Cd$_3$O$_8$P$_2$ [#2]; DFT (r2SCAN); ρ 5.100 g/cc; mean nearest-neighbour distance 1.699 Å; lattice parameter a 5.249 Å; lattice parameter b 5.335 Å; c-axis length 6.876 Å; avg. NN distance at the Cd site (4 neighbors) 2.244 Å [experimental value: Cd3O8P2 (P21/c): density = 5.17 g/cm³]
KSe$_2$Tm [#166]; DFT-PBEsol; ρ 5.442 g/cc; mean nearest-neighbour distance 2.946 Å; lattice parameter a 4.140 Å; c-axis length 22.57 Å; avg. NN distance at the K site (6 neighbors) 3.270 Å [experimental value: a = 4.135, c = 22.749 Å (295 K, powder XRD)]
Ge$_2$W [#139]; DFT (r2SCAN); ρ 12.10 g/cc; mean nearest-neighbour distance 2.670 Å; lattice parameter a 3.323 Å; c-axis length 8.180 Å; avg. NN distance at the Ge site (14 neighbors) 2.894 Å [experimental value: density = 12.1 g/cm³ (MoSi2 type, X-ray density, Ge-rich limit of homogeneity range, X-ray powder diffraction), a = 3.32, c = 8.192 Å (powder, diffraction)]
Ca$_2$CdTe$_3$ [#71]; DFT-PBEsol; ρ 5.297 g/cc; mean nearest-neighbour distance 3.068 Å; lattice parameter a 4.398 Å; lattice parameter b 6.243 Å; c-axis length 13.14 Å; avg. NN distance at the Cd site (6 neighbors) 3.058 Å
Au2HgSiS2Se2 [Fmm2]; DFT-PBEsol; ρ 7.565 g/cc; mean nearest-neighbour distance 2.317 Å; lattice parameter a 8.005 Å; lattice parameter b 8.310 Å; c-axis length 11.15 Å; avg. NN distance at the Au site (4 neighbors) 2.521 Å
AgAuLa$_2$Sn$_4$ [#38]; DFT (r2SCAN); ρ 8.481 g/cc; mean nearest-neighbour distance 3.023 Å; lattice parameter a 7.557 Å; lattice parameter b 4.599 Å; c-axis length 11.91 Å; avg. NN distance at the Sn site (5 neighbors) 2.976 Å
CoGa$_5$Pd$_4$ [#123]; DFT-PBEsol; ρ 10.02 g/cc; mean nearest-neighbour distance 2.603 Å; lattice parameter a 2.971 Å; c-axis length 15.65 Å; average Ga-site bond length (first coordination sphere) 2.702 Å
rock-salt ZnS [Fm-3m]; hybrid DFT (HSE06); ρ 4.956 g/cc; mean nearest-neighbour distance 2.537 Å; lattice parameter a 5.074 Å; minimum distance from Zn to any other atom 2.537 Å [experimental value: ZnS (phase not stated): density = 4 g/cm³ (powder, typical pigment grade)]
C$_{13}$H$_9$BrN$_2$O$_2$Se [#14]; r2SCAN+D3(BJ); ρ 2.098 g/cc; mean nearest-neighbour distance 1.232 Å; lattice parameter a 4.160 Å; lattice parameter b 28.69 Å; c-axis length 10.26 Å; lattice angle β of the conventional cell 96.47 °
Sn2ZrSe5Te [P3m1]; r2SCAN+rVV10; ρ 5.775 g/cc; mean nearest-neighbour distance 2.739 Å; lattice parameter a 3.853 Å; c-axis length 19.04 Å; avg. NN distance at the Zr site (6 neighbors) 2.707 Å
TiNiAl [P63/mmc]; DFT-PBEsol; ρ 5.491 g/cc; mean nearest-neighbour distance 2.497 Å; lattice parameter a 4.246 Å; c-axis length 5.173 Å; avg. NN distance at the Ni site (11 neighbors) 2.651 Å
Ba$_2$HgO$_6$Ru [#225]; DFT (r2SCAN); ρ 7.549 g/cc; mean nearest-neighbour distance 2.162 Å; lattice parameter a 8.395 Å; avg. NN distance at the Hg site (6 neighbors) 2.285 Å
NbVB2 [P21/m], P21/m order with 40% unlike pairs; DFT (r2SCAN); ρ 6.701 g/cc; mean nearest-neighbour distance 2.072 Å
Ba$_2$In [#189]; DFT (r2SCAN); ρ 4.680 g/cc; mean nearest-neighbour distance 3.587 Å; lattice parameter a 9.118 Å; c-axis length 5.757 Å; average Ba-site bond length (first coordination sphere) 4.080 Å
changchengite (BiIrS), -3.6% [001] uniaxial strain; hybrid DFT (HSE06); ρ 12.66 g/cc; mean nearest-neighbour distance 2.467 Å; shortest S nearest-neighbour distance 2.401 Å; maximum distance from S to its first-shell neighbors 2.600 Å; strain averaged over the two transverse directions 0.779 % [experimental value: unstrained BiIrS (pyrite type, P213): density = 12.41 g/cm³ (298 K, ordered, X-ray density)]
FeGe$_2$Lu [#63]; DFT-PBEsol; ρ 9.254 g/cc; mean nearest-neighbour distance 2.459 Å; lattice parameter a 3.989 Å; lattice parameter b 16.73 Å; c-axis length 4.045 Å; avg. NN distance at the Lu site (15 neighbors) 3.117 Å
O$_8$Pd$_4$Sr [#166]; DFT (r2SCAN); ρ 5.431 g/cc; mean nearest-neighbour distance 2.077 Å; lattice parameter a 6.190 Å; c-axis length 17.73 Å; avg. NN distance at the Sr site (6 neighbors) 2.563 Å
ZrClI3 [P63mc]; HSE06+D3; ρ 3.413 g/cc; mean nearest-neighbour distance 2.532 Å; lattice parameter a 8.960 Å; average Zr-site bond length (first coordination sphere) 2.311 Å
LiNaPb2Cl6 [R3], R3 order with 12% unlike pairs; DFT (r2SCAN); ρ 3.979 g/cc; mean nearest-neighbour distance 2.682 Å; lattice parameter a 7.125 Å; c-axis length 37.42 Å
AgAuIn$_2$Te$_4$ [#82]; DFT (r2SCAN); ρ 6.446 g/cc; mean nearest-neighbour distance 2.771 Å; lattice parameter a 6.470 Å; c-axis length 12.86 Å; avg. NN distance at the Au site (4 neighbors) 2.746 Å
HgPbS$_3$SeSn$_2$ [#8]; DFT-PBEsol; ρ 7.019 g/cc; mean nearest-neighbour distance 2.766 Å; lattice parameter a 13.57 Å; lattice parameter b 4.057 Å; c-axis length 7.101 Å; lattice angle β of the conventional cell 96.85 °
Mo$_5$NbTi$_2$ [#131]; DFT (r2SCAN); ρ 8.735 g/cc; mean nearest-neighbour distance 2.741 Å; lattice parameter a 6.334 Å; c-axis length 6.335 Å
BiCl5 [P63/mmc]; HSE06+D3; ρ 3.149 g/cc; mean nearest-neighbour distance 2.412 Å; lattice parameter a 7.628 Å; c-axis length 8.083 Å; avg. NN distance at the Bi site (5 neighbors) 2.416 Å
Bi12HfO20 [I23], +3.6% biaxial strain in the (001) plane; DFT (r2SCAN); ρ 8.745 g/cc; mean nearest-neighbour distance 2.078 Å; shortest Bi nearest-neighbour distance 2.063 Å; maximum distance from Bi to its first-shell neighbors 2.281 Å; out-of-plane strain normal to (001) -1.448 %
ordered In$_{0.5}$Sc$_{0.5}$N [#156]; hybrid DFT (HSE06); ρ 5.563 g/cc; mean nearest-neighbour distance 2.154 Å; lattice parameter a 3.731 Å; c-axis length 18.61 Å
CuGa$_3$ [#136]; DFT (r2SCAN); ρ 6.528 g/cc; mean nearest-neighbour distance 2.446 Å; lattice parameter a 6.343 Å; c-axis length 6.896 Å; avg. NN distance at the Cu site (9 neighbors) 2.527 Å
Al$_6$Ru$_2$Ta [#69]; DFT-PBEsol; ρ 6.846 g/cc; mean nearest-neighbour distance 2.611 Å; lattice parameter a 4.541 Å; lattice parameter b 8.599 Å; c-axis length 13.54 Å; avg. NN distance at the Ta site (14 neighbors) 2.857 Å
Ca$_4$ClHN$_2$ [#166]; DFT (r2SCAN); ρ 2.660 g/cc; mean nearest-neighbour distance 2.519 Å; lattice parameter a 3.615 Å; c-axis length 37.21 Å; average Ca-site bond length (first coordination sphere) 2.505 Å
Cr$_2$N$_4$TiV [#8]; DFT-PBEsol; ρ 6.218 g/cc; mean nearest-neighbour distance 2.013 Å; lattice parameter a 18.96 Å; lattice parameter b 2.927 Å; c-axis length 5.004 Å; lattice angle β of the conventional cell 95.36 °
Co$_2$Mg$_4$SrY [#38]; DFT (r2SCAN) (remark: doubtful: a missing or small moment may come from starting with too little spin, or none); ρ 3.724 g/cc; mean nearest-neighbour distance 2.740 Å; lattice parameter a 8.276 Å; lattice parameter b 4.064 Å; c-axis length 10.38 Å; avg. NN distance at the Co site (9 neighbors) 2.807 Å
AsAuO$_2$ [#12]; DFT-PBEsol; ρ 8.569 g/cc; mean nearest-neighbour distance 1.914 Å; lattice parameter a 12.25 Å; lattice parameter b 3.061 Å; c-axis length 6.328 Å; lattice angle β of the conventional cell 96.88 °
Co$_2$W [#227]; DFT (r2SCAN); ρ 13.60 g/cc; mean nearest-neighbour distance 2.488 Å; lattice parameter a 6.654 Å; avg. NN distance at the W site (16 neighbors) 2.789 Å